DFT results

revPBE run on AlN, thin (110)-oriented layer, about 11 Å thick, with In for the outermost Al finished: ionization energy = 4.36 eV
optB88-vdW run on HfZrS4, nanosheet finished: ionization energy = 6.51 eV
HSE06@PBE run on monoclinic ZrSSe [C2/m, no. 12], nanosheet, 1 layer finished: ionization energy = 6.41 eV
DFT-LDA run on orthorhombic Sb2Se3 [Pnma, no. 62], nanosheet, 2 layers finished: ionization energy = 5.21 eV; vs expt.: Sb2Se3 (orthorhombic, Pbnm setting, Pnma): ionisation energy 5.13 eV ((100) face, XPS valence band edge and secondary electron cut-off)
rSCAN run on WMoS4, In incorporated on the Mo sublattice (In_{Mo}) in a sheet, under +1% of biaxial strain in its plane, 25% In finished: ionization energy = 5.75 eV
HSE06@PBE run on ferruccite (NaBF4) [Cmcm, no. 63], (001) surface plane, 13.8 Å film finished: ionization energy = 11.10 eV
HSE06@PBE run on monoclinic W2S3Se [Cm, no. 8], nanosheet, 2 layers (remark: doubtful) finished: ionization energy = 5.29 eV
DFT (PBE) run on (11-20)-oriented trigonal Ga2AlSb3 surface [P3m1, no. 156], 8.8 Å film finished: ionization energy = 4.64 eV